Calculated properties

PET-OMat-S (machine-learned potential) run on Al2InGa3N6 in No. 12 finished: bulk modulus B0 = 201 GPa
PET-OMAD-S (machine-learned potential) run on KNa3H4 in No. 221 finished: bulk modulus B0 = 19 GPa
DFT-PBEsol run on Fe in Fm-3m (remark: doubtful) finished: bulk modulus B0 = 319 GPa [observed: Fe (Im-3m): bulk modulus 168 GPa]
PET-OMat-S (machine-learned potential) run on Sc3Al2N5 in No. 71 finished: bulk modulus B0 = 210 GPa
DFT (LDA) run on In3PAsSb in No. 8 finished: bulk modulus B0 = 58 GPa
PET-OMat-S (machine-learned potential) run on NaSbSSe in No. 160 finished: bulk modulus B0 = 38 GPa
PET-OMAD-S (machine-learned potential) run on Au3CuSn4 in No. 12 finished: bulk modulus B0 = 85 GPa
SevenNet-l3i5 (machine-learned potential) run on Ca2Ir2S5O in Amm2 finished: bulk modulus B0 = 68 GPa
PET-MAD-S 1.6 (machine-learned potential) run on Ga4ScAl3P8 in Fmm2 finished: bulk modulus B0 = 78 GPa
DFT-PBEsol run on GaVC2 in No. 186 finished: bulk modulus B0 = 172 GPa
DFT-r2SCAN run on Ge5C3 in No. 215 finished: bulk modulus B0 = 139 GPa
PET-OMAD-S (machine-learned potential) run on SnPbSi2Ge4 in I-4 finished: bulk modulus B0 = 59 GPa
SevenNet-l3i5 (machine-learned potential) run on Mg4ZnO5 in No. 166 finished: bulk modulus B0 = 145 GPa
SevenNet-0 (machine-learned potential) run on TiWGe2Si2 in No. 22 finished: bulk modulus B0 = 168 GPa
DFT-PBEsol run on Ga2AlPAs2 in No. 8 finished: bulk modulus B0 = 75 GPa
PET-MAD-S 1.6 (machine-learned potential) run on zinc-blende SnSi finished: bulk modulus B0 = 58 GPa
SevenNet-0 (machine-learned potential) run on Na6Li2HfO6 in No. 1 finished: bulk modulus B0 = 61 GPa
DFT-PBEsol run on Li2CdGeO4 in No. 31 finished: bulk modulus B0 = 80 GPa
SevenNet-l3i5 (machine-learned potential) run on W2MoSi6 in No. 21 finished: bulk modulus B0 = 209 GPa
MACE-MPA-0 (machine-learned potential) run on InGa3As3Sb in No. 8 finished: bulk modulus B0 = 52 GPa
MACE-MPA-0 (machine-learned potential) run on Sn3STe2 in No. 164 finished: bulk modulus B0 = 42 GPa
MACE-MPA-0+D3(BJ) (machine-learned potential) run on Ti4N4SO in No. 8 finished: bulk modulus B0 = 26 GPa
PET-OMat-S+D3(BJ) (machine-learned potential) run on InAlTe2 in No. 187 finished: bulk modulus B0 = 26 GPa
MACE-MPA-0 (machine-learned potential) run on In2Ga2MgCdO8 in No. 8 finished: bulk modulus B0 = 138 GPa
PET-MAD-S 1.6+D3(BJ) (machine-learned potential) run on Rb4B4Se5S7 in P1 finished: bulk modulus B0 = 22 GPa
MACE-MPA-0 (machine-learned potential) run on Zn4TeSe3 in P-43m finished: bulk modulus B0 = 53 GPa
DFT-PBEsol run on Cd3In in No. 166 (remark: doubtful: it relaxed to a cell whose proportions differ from the given one's by over 8%) finished: bulk modulus B0 = 59 GPa
DFT-PBEsol run on In3P2As in No. 119 finished: bulk modulus B0 = 64 GPa
DFT-PBEsol run on InAlSbAs in P3m1 (remark: doubtful: the k-mesh, or the interpolation on it, may be too coarse) finished: bulk modulus B0 = 53 GPa
PET-OMAD-S (machine-learned potential) run on Pt6Ge2Si in No. 174 finished: bulk modulus B0 = 206 GPa
DFT-PBE run on In5P4As in I-4m2 finished: bulk modulus B0 = 57 GPa
PET-OMat-S (machine-learned potential) run on RuCoNi2Si8 in R-3m finished: bulk modulus B0 = 151 GPa